DFT results

IrBi3O7 in Cmcm, Cl substituting for O (site 2 of 4), 1 in 28 | PBEsol | N(E) within ~0.4 eV of EF 0.331 states/eV per atom
Sc6Pd5In in C2/m, neutral palladium vacancy (site 3 of 3), 24-atom cell, from the pure elements | PBEsol | formation enthalpy 2.3 eV
PbCd3Se2TeS in Fmm2 | PET-OMat-S (machine-learned potential) | highest zone-center phonon frequency of the computed cell 245.8 cm⁻¹
TaPd2 in Immm, (100) surface, 4.3 Å film | HSE06 (remark: doubtful: it includes the strain energy of another functional's geometry) | surface energy σ 2.3 J/m2
(001) Y4CTe2 surface in C2/m, 7.3 Å film | PBEsol (remark: doubtful: the average over energy may be far from the value at the Fermi level itself, and can even change the other way) | N(E) within ~0.2 eV of EF 0.673 states/eV per atom
MoNiAs in P-62m | r²SCAN | N(E) within ~0.4 eV of EF 0.677 states/eV per atom
(001) rock-salt AgF surface, 9.8 Å film | r²SCAN | theoretical band gap 0.4 eV; vs observed: bulk AgF (Fm-3m): band gap 2.8 eV (4.8 K)
FePtNi in C2, (001) surface, 10.6 Å film | PBEsol | N(E) within ~0.2 eV of EF 0.976 states/eV per atom | spin polarization near the Fermi level -49.26 % | maximum atom-resolved spin moment 3.026 μB
Ca2Pd3Al4Ge in P-4m2, silicon dopant on an aluminum site (site 3 of 3), 5% Si | PBEsol | N(E) within ~0.4 eV of EF 0.460 states/eV per atom
ZrAl2Si in I4/mmm | MS-PBEl | cell volume per atom 17 Å^3/atom
(001) NbPtSi surface in Pnma, 3.7 Å film | HSE06 | N(E) within ~0.2 eV of EF 0.465 states/eV per atom
ScCoCuIn in F-43m | HSE06 (remark: doubtful: it includes the strain energy of another functional's geometry) | ΔHf -0.4 eV atom⁻¹
Co2PtNi3Al6, (100) surface slab, about 12 Å thick ({102} on the underlying tetragonal axes), with Ir for the outermost Co | r²SCAN | magnetic moment 0.1 μB/atom
CaPd2Sn in P6_3/mmc, lead dopant on a tin site, 1 in 8 | HSE06 | N(E) within ~0.4 eV of EF 0.401 states/eV per atom
Ca2PtNi3 in R-3m, strontium dopant on a calcium site, 1 in 8 | HSE06 | N(E) within ~0.4 eV of EF 0.421 states/eV per atom
(110) Cs3IrH6 surface in Fm-3m, 9.5 Å film | r²SCAN+D3(BJ)+SOC | ionization potential 3.0 eV
PtAg15 in P-6m2, neutral silver interstitial, 32-atom cell, Ag-rich | HSE06 (remark: doubtful: it includes the strain energy of another functional's geometry) | formation enthalpy 3.9 eV
InGaAl3N5 in Imm2, neutral Al vacancy (site 2 of 3), 50-atom cell | r²SCAN | total magnetization of the cell 3 μB | maximum atom-resolved spin moment 0.542 μB
La2AuGe in P4/mmm, neutral gold interstitial, 32-atom cell, from the pure elements | MACE-MPA-0 (machine-learned potential) | formation enthalpy 0.3 eV
Mg3ZnIn in C2/m, (001) surface, 9.3 Å film | r²SCAN | work function 4.2 eV
HfVAl2 in P4/mmm, neutral interstitial carbon, 32-atom cell | SG4 | N(E) within ~0.4 eV of EF 0.739 states/eV per atom
Fe3ZnAl4 in P4/mmm, Hg substituting for Zn, 1 in 4 | r²SCAN (remark: doubtful) | cell parameter a 4.054 Å | unit-cell edge length c 6.349 Å | mean distance between the dopant and its 14 nearest neighbours 2.857 Å | ΔV_atom/V_atom 1.819 %
Sc8C3NS3 in R-3m, neutral carbon antisite on the sulfur site, 30-atom cell, from the pure elements | r²SCAN | formation enthalpy 4.0 eV
FeAl6Ge2 in P31m, lead dopant on a germanium site, 1 in 12 | r²SCAN | substitution energy 0.9 eV